{"compound": "cadmium antimonide", "space_group": "Pbca, No. 61", "method": "BLYP", "orientation-averaged shear modulus G [GPa]": 14.6, "polycrystalline Young's modulus E [GPa]": 37.4, "Poisson's ratio of a randomly oriented polycrystal": 0.281, "second-order elastic constant C11 [GPa]": 36.1, "second-order elastic constant C12 [GPa]": 21.8, "second-order elastic constant C13 [GPa]": 20.1}
{"compound": "thallium arsenic selenide", "space_group": "R3m, No. 160", "method": "r2SCANh", "heat of formation [eV/atom]": -0.4}
{"compound": "witherite (barium carbonate)", "space_group": "Pnma, No. 62", "method": "r2SCAN", "mean atomic volume [Å^3/atom]": 15, "lab value": "volume 15.23 Å³/atom (diffraction)"}
{"compound": "Cr", "space_group": "Im-3m", "method": "r2SCAN0", "length of lattice vector a [Å]": 3.079, "lab value": "a = 2.88 Å (bcc, 298 K)"}
{"compound": "rutile manganese(II) fluoride", "method": "optB88-vdW", "longitudinal sound speed [km/s]": 5.70, "shear-wave speed [km/s]": 2.62, "Debye temperature (ΘD) [K]": 360, "lab value": "longitudinal speed of sound 5.742 km/s (rutile, 293 K, Hill average of single-crystal constants, pulse ultrasonic), transverse speed of sound 2.804 km/s (rutile, 298 K, isotropic Hill average from single-crystal elastic constants, resonance), Debye temperature 367 K (rutile, from elastic constants)"}
{"compound": "delta-molybdenum mononitride", "space_group": "P6_3mc, No. 186", "method": "PBE+D3", "mean atomic volume [Å^3/atom]": 10, "lab value": "volume 10.01 Å³/atom (diffraction)"}
{"compound": "rock-salt europium sulfide", "method": "B3LYP", "TO(Γ) frequency [1/cm]": 158, "lab value": "zone-centre TO phonon 178 cm⁻¹ (300 K)"}
{"compound": "NaCl-type rubidium bromide", "method": "BLYP", "TO(Γ) frequency [1/cm]": 69.9, "lab value": "zone-centre TO phonon 88.02 cm⁻¹ (rock salt)"}
{"compound": "rutile nickel fluoride", "space_group": "P4_2/mnm, No. 136", "method": "LDA", "spin magnetic moment μS on the nickel atom [μ_B]": 1.48, "lab value": "ordered moment 2 μB (tetragonal, for Ni, 23 K)"}
{"compound": "Ba(IO3)2·H2O", "space_group": "C2/c, No. 15", "method": "HSEsol", "mean atomic volume [Å^3/atom]": 14, "lab value": "volume 14.91 Å³/atom (diffraction)"}
{"compound": "tungsten tetrachloride", "space_group": "C2/m, No. 12", "method": "SCAN", "spin magnetic moment μS on the tungsten atom [μ_B]": 0.00}
{"compound": "orthorhombic perovskite NaOsO3", "method": "r2SCAN+rVV10", "orientation-averaged shear modulus G [GPa]": 99.7, "polycrystalline Young's modulus E [GPa]": 251, "Poisson's ratio of a randomly oriented polycrystal": 0.256, "second-order elastic constant C11 [GPa]": 307, "second-order elastic constant C12 [GPa]": 76.5, "second-order elastic constant C13 [GPa]": 156}
{"compound": "half-Heusler TiPtSn", "space_group": "F-43m", "method": "r2SCANh", "calculated smallest valence-to-conduction band separation at the same k-point [eV]": 2.23}
{"compound": "Ru3Sn7", "space_group": "Im-3m, No. 229", "method": "r2SCAN0", "length of lattice vector a [Å]": 9.303, "lab value": "a = 9.351 Å (Ir3Sn7 type (D8f))"}
{"compound": "hcp Tc", "space_group": "P63/mmc", "method": "MS2", "second-order elastic constant C33 [GPa]": 586, "second-order elastic constant C44 [GPa]": 118, "second-order elastic constant C66 [GPa]": 131}
{"compound": "carlinite (thallium(I) sulfide)", "method": "OFR2", "length of lattice vector a [Å]": 12.207, "cell parameter along the c axis [Å]": 18.145, "lab value": "a = 12.2, c = 18.17 Å (distorted anti-CdI2 type, synthetic)"}
{"compound": "iron orthogermanate", "space_group": "Fd-3m, No. 227", "method": "PBE+U", "spin magnetic moment μS on the iron atom [μ_B]": 3.46, "lab value": "ordered moment 3 μB (for Fe, give or take 0.1, in a non-coplanar order with six propagation vectors, by neutron diffraction, on a single crystal)"}
{"compound": "δ′-LiAl3", "space_group": "Pm-3m, No. 221", "method": "PBEsol", "length of lattice vector a [Å]": 4.001, "lab value": "a = 4.01 Å (δ' (L12))"}
{"compound": "lithium metagermanate", "space_group": "Cmc2_1, No. 36", "method": "PBEsol, harmonic, on the crystal relaxed again in that", "remark": "without LO-TO splitting", "top zone-centre optical mode [1/cm]": 785}
{"compound": "BaAg2SnS4", "space_group": "I222, No. 23", "method": "r2SCAN+D4", "length of lattice vector a [Å]": 6.843, "lattice parameter b [Å]": 7.191, "cell parameter along the c axis [Å]": 8.155, "lab value": "a = 6.854, b = 7.127, c = 8.117 Å (diffraction, on the paper's own axes)"}
{"compound": "delta-tantalum nitride", "method": "r2SCAN", "length of lattice vector a [Å]": 4.399, "lab value": "a = 4.344 Å (NaCl type)"}
{"compound": "RbSb", "space_group": "P212121", "method": "HSE06, corrected for spin-orbit coupling", "heat of formation [eV/atom]": -0.5, "lab value": "formation enthalpy -100 kJ/mol (298.15 K, National Bureau of Standards selected value)"}
{"compound": "Magnéli phase V5O9", "space_group": "P-1, No. 2", "method": "PBE0", "length of lattice vector a [Å]": 5.496, "lattice parameter b [Å]": 6.929, "cell parameter along the c axis [Å]": 8.413, "angle between the b and c axes [deg]": 70.81, "angle β between lattice vectors a and c [deg]": 74.83, "γ [deg]": 72.16, "lab value": "a = 5.47 Å (four-circle X-ray diffraction, on the paper's own axes)"}
{"compound": "silicon tetraiodide", "space_group": "Pa-3, No. 205", "method": "rVV10", "heat of formation [eV/atom]": -0.3, "lab value": "formation enthalpy -189.5 kJ/mol (298 K)"}